Computed values

| formula | symmetry | case | theory | result | experiment |
|---|---|---|---|---|---|
| hexagonal perovskite CsMgCl3 | - | +1.5% uniaxial strain along [0001] | GGA-PBE | lattice constant a 7.435 Å; c 6.352 Å; crystal density 2.879 g/cm³; mean distance to the closest neighbouring atom 2.766 Å; smallest first-neighbour distance of chlorine 2.527 Å; longest Cl–neighbour distance in the first coordination sphere 2.527 Å | unstrained CsMgCl3 (P63/mmc): a = 7.269, c = 6.187 Å; unstrained CsMgCl3 (hexagonal, CsNiCl3 type, P63/mmc): density = 3.09 g/cm³ (single crystal, X-ray density) |
| RhSi | P2_1/c | -1% biaxial strain in the (100) plane | GGA-PBE | lattice constant a 4.654 Å; cell parameter along the b axis 4.561 Å; c 5.580 Å; crystal density 8.099 g/cm³; mean distance to the closest neighbouring atom 2.408 Å; smallest first-neighbour distance of silicon 2.408 Å | RhSi (P21/c): a = 4.589, b = 4.573, c = 5.524 Å (powder, on the paper's own axes); unstrained RhSi (cubic, P213): density = 8.51 g/cm³ |
| ZrTaW2Si8 | C222 | -2% uniaxial strain along [100] | GGA-PBEsol | lattice constant a 8.243 Å; cell parameter along the b axis 8.683 Å; c 4.743 Å; crystal density 8.457 g/cm³; mean distance to the closest neighbouring atom 2.541 Å; smallest first-neighbour distance of tantalum 2.568 Å | - |
| NiRhZnSi | F-43m | at 6 GPa | GGA-PBE | lattice constant a 5.829 Å; crystal density 8.553 g/cm³; mean distance to the closest neighbouring atom 2.524 Å; average of the 8 shortest interatomic distances from the Rh site 2.524 Å | - |
| MoRu | P-6m2 | +2.4% biaxial strain in the (0001) plane | GGA-PBEsol | lattice constant a 2.805 Å; c 4.332 Å; crystal density 11.09 g/cm³; mean distance to the closest neighbouring atom 2.705 Å; smallest first-neighbour distance of ruthenium 2.705 Å; longest Ru–neighbour distance in the first coordination sphere 2.805 Å | - |
| In4Te5S | Cm | - | r²SCAN | lattice constant a 7.678 Å; cell parameter along the b axis 13.04 Å; c 7.652 Å; crystal density 5.209 g/cm³; mean distance to the closest neighbouring atom 2.679 Å; β (conventional cell) 110.0 deg | - |
| ThAu2Al2 | P4/nmm | +0.75% biaxial strain in the (110) plane | r²SCAN | lattice constant a 4.398 Å; c 10.49 Å; crystal density 11.13 g/cm³; mean distance to the closest neighbouring atom 2.704 Å; smallest first-neighbour distance of thorium 3.319 Å; longest Th–neighbour distance in the first coordination sphere 3.450 Å | - |
| TbCo2Ni3 | Cmmm | +1% biaxial strain in the (100) plane | GGA-PBEsol | lattice constant a 4.653 Å; cell parameter along the b axis 8.528 Å; c 3.959 Å; crystal density 9.574 g/cm³; mean distance to the closest neighbouring atom 2.436 Å; smallest first-neighbour distance of terbium 2.738 Å | - |
| CoF3 | R-3c | - | GGA-PBE | lattice constant a 5.075 Å; c 13.17 Å; crystal density 3.931 g/cm³; mean distance to the closest neighbouring atom 1.912 Å; shortest interatomic distance involving Co 1.912 Å | a = 5.035, c = 13.219 Å (diffraction), density = 3.88 g/cm³ (hexagonal) |
| YIn2GaN4 | Pmm2 | - | GGA-PBE | lattice constant a 3.303 Å; cell parameter along the b axis 4.739 Å; c 6.548 Å; crystal density 7.199 g/cm³; mean distance to the closest neighbouring atom 2.280 Å | - |
| Li2ScTa | Pmm2 | +0.75% uniaxial strain along [100] | LDA | lattice constant a 2.738 Å; cell parameter along the b axis 5.230 Å; c 4.985 Å; crystal density 5.579 g/cm³; mean distance to the closest neighbouring atom 2.712 Å; smallest first-neighbour distance of tantalum 2.738 Å | - |
| TaVS5 | I4mm | at 3 GPa | GGA-PBEsol | lattice constant a 6.237 Å; c 10.53 Å; crystal density 3.180 g/cm³; mean distance to the closest neighbouring atom 2.175 Å; smallest first-neighbour distance of vanadium 2.112 Å; longest V–neighbour distance in the first coordination sphere 2.197 Å | - |
| ZnAl2P2I2 | C2 | C2 order with 50% unlike pairs | GGA-PBE | lattice constant a 8.029 Å; cell parameter along the b axis 11.60 Å; c 5.803 Å; crystal density 3.620 g/cm³; mean distance to the closest neighbouring atom 2.439 Å | - |
| BaSrHf2O6 | Pmm2 | +1.2% uniaxial strain along [001] | GGA-PBE | lattice constant a 4.168 Å; cell parameter along the b axis 5.887 Å; c 5.984 Å; crystal density 7.667 g/cm³; mean distance to the closest neighbouring atom 2.234 Å; smallest first-neighbour distance of barium 2.944 Å | - |
| Ti5TaAl2C4 | P3m1 | - | r²SCAN | lattice constant a 3.082 Å; c 18.63 Å; crystal density 5.661 g/cm³; mean distance to the closest neighbouring atom 2.241 Å; smallest first-neighbour distance of aluminum 2.871 Å; longest Al–neighbour distance in the first coordination sphere 3.082 Å | - |
| TaNbO5 | Pmn2_1 | -1.5% biaxial strain in the (010) plane | GGA-PBEsol | lattice constant a 3.776 Å; cell parameter along the b axis 3.939 Å; c 12.76 Å; crystal density 6.192 g/cm³; mean distance to the closest neighbouring atom 1.863 Å; smallest first-neighbour distance of niobium 1.786 Å | - |
| CdZnSnO4 | Pmma | - | GGA-PBE | lattice constant a 6.256 Å; cell parameter along the b axis 3.298 Å; c 9.056 Å; crystal density 6.409 g/cm³; mean distance to the closest neighbouring atom 2.057 Å | - |
| RhBi2 | P2_1/c | -1.5% biaxial strain in the (001) plane | r²SCAN | lattice constant a 6.851 Å; cell parameter along the b axis 6.763 Å; c 7.050 Å; crystal density 11.81 g/cm³; mean distance to the closest neighbouring atom 2.700 Å; smallest first-neighbour distance of rhodium 2.685 Å | RhBi2 (P21/c): a = 6.921, b = 6.795, c = 6.961 Å (on the paper's own axes); unstrained RhBi2 (α, P21/c): density = 11.86 g/cm³ (pycnometric) |
| HfV4S5Se5 | P3m1 | at 2 GPa | PBE+D3(BJ) | lattice constant a 3.308 Å; c 28.00 Å; crystal density 5.868 g/cm³; mean distance to the closest neighbouring atom 2.431 Å; smallest first-neighbour distance of sulfur 2.347 Å; longest S–neighbour distance in the first coordination sphere 2.367 Å | - |
| NbMoSe4 | Cm | -0.75% uniaxial strain along [100] | r2SCAN+D3(BJ) | lattice constant a 12.71 Å; cell parameter along the b axis 3.390 Å; c 5.875 Å; crystal density 6.701 g/cm³; mean distance to the closest neighbouring atom 2.545 Å; smallest first-neighbour distance of niobium 2.566 Å | - |
| Nb2CuAl | Pmmm | -0.5% biaxial strain in the (001) plane | r²SCAN | lattice constant a 2.816 Å; cell parameter along the b axis 3.998 Å; c 5.563 Å; crystal density 7.327 g/cm³; mean distance to the closest neighbouring atom 2.757 Å; smallest first-neighbour distance of aluminum 2.781 Å | - |
| HgZnS2 | P3m1 | +1.6% biaxial strain in the (0001) plane | LDA | lattice constant a 3.974 Å; c 25.74 Å; crystal density 6.230 g/cm³; mean distance to the closest neighbouring atom 2.374 Å; smallest first-neighbour distance of mercury 2.486 Å; longest Hg–neighbour distance in the first coordination sphere 2.506 Å | - |
| GaSc3O6 | R-3 | - | GGA-PBE | lattice constant a 5.307 Å; c 14.79 Å; crystal density 4.151 g/cm³; mean distance to the closest neighbouring atom 2.052 Å; smallest first-neighbour distance of gallium 2.041 Å; longest Ga–neighbour distance in the first coordination sphere 2.041 Å | - |
| Sn2Si3CGe4 | Imm2 | - | r²SCAN | lattice constant a 3.880 Å; cell parameter along the b axis 3.938 Å; c 27.99 Å; crystal density 4.847 g/cm³; mean distance to the closest neighbouring atom 2.361 Å; smallest first-neighbour distance of carbon 2.128 Å | - |